RhAlF6 in R-3; HSE06; Debye temperature from elastic wave velocities: 484.6 K
Sr2RuCuSi2 in P-4m2; PBEsol; lowest zone-centre optic mode frequency (negative when imaginary): 93.15 1/cm; phonon-limited basal-plane resistivity at room temperature: 29.66 μΩ cm; c-axis ρ_e-ph at room temperature: 43.17 μΩ cm; λ_ep: 0.278; electron MFP at room temperature: 7.298 nm
MgHg3RhNi in C2/m, under 12 GPa; PBEsol; lowest zone-centre optic mode frequency (negative when imaginary): -30.09 1/cm
SiO2 in Cc, +1.6% biaxial strain parallel to (010); PBEsol (remark: without LO-TO splitting); highest Γ-point phonon frequency: 1222 1/cm; vs lab value: unstrained SiO2 (rutile (stishovite), P42/mnm): highest zone-centre phonon 967 cm⁻¹ (Raman scattering)